Computed values

Compound, Symmetry, Functional, Mean atomic volume [Å³ per atom], observed
ZnTe, F-43m, vdW-DF3-opt2, 29, volume 28.22 Å³/atom (diffraction)
RhPb, P6/mmm, optB88-vdW, 22, volume 20.61 Å³/atom (diffraction)
B2 HfRh, -, GGA-PBE, 18, volume 16.80 Å³/atom (diffraction)
Bi₂O₂Se, I4/mmm, PBE0, 18, volume 18.49 Å³/atom (diffraction)
chalcopyrite CuInS2, I-42d, rVV10, 22, volume 21.20 Å³/atom (diffraction)
sodalite-type Al₆Ca₄O₁₆W, I4̄3m, B3LYP, 15, volume 14.85 Å³/atom (diffraction)
brannerite-type MgO₆V₂, -, "PET-OMATPES (a learned potential that was trained on r2SCAN), at its own relaxed structure and not DFT's", 13, volume 11.28 Å³/atom (diffraction)
BCo, Pnma, GGA-PBEsol, 8, volume 7.86 Å³/atom (diffraction)
CaZn₂, Imma, GGA-PBEsol, 20, -
thenardite-type Cd₂O₄Si, -, vdW-DF-cx, 12, -
beta-GaNi, -, optB86b-vdW, 12, volume 12.02 Å³/atom (diffraction)
DyVO4, I41/amd, RPBE, 14, volume 13.42 Å³/atom (diffraction)
AsCs₃, P6₃cm, GGA-PBEsol, 45, "volume 46.77 Å³/atom (293 K, diffraction)"
quartz-type GeO₂, -, r2SCAN+D4, 13, "volume 13.54 Å³/atom (298 K, diffraction)"
alpha-Ta5Si3, I4/mcm, SCAN, 16, volume 15.76 Å³/atom (diffraction)
EuGeKS₄, P2₁, HSE06, 27, "volume 25.33 Å³/atom (167 K, diffraction)"
BaI₄O₁₂Pd, P1, revPBE+D3, 17, "volume 16.60 Å³/atom (293 K, diffraction)"
hetaerolite (Mn₂O₄Zn), -, SCAN, 11, volume 10.80 Å³/atom (diffraction)
chalcopyrite CuInTe₂, -, r2SCAN0, 30, volume 29.33 Å³/atom (diffraction)
L21 GaMnNi₂, -, AM05, 12, -
WAl4, Cm, r2SCANh, 16, -
A15 GeV₃, -, PBE+D3, 13, volume 13.48 Å³/atom (diffraction)
FeB-type LaSi, Pnma, GGA-PBE, 26, volume 25.16 Å³/atom (diffraction)
B33 HfPt, Cmcm, vdW-DF3-opt2, 19, HfPt (Pm-3m): volume 16.85 Å³/atom (diffraction)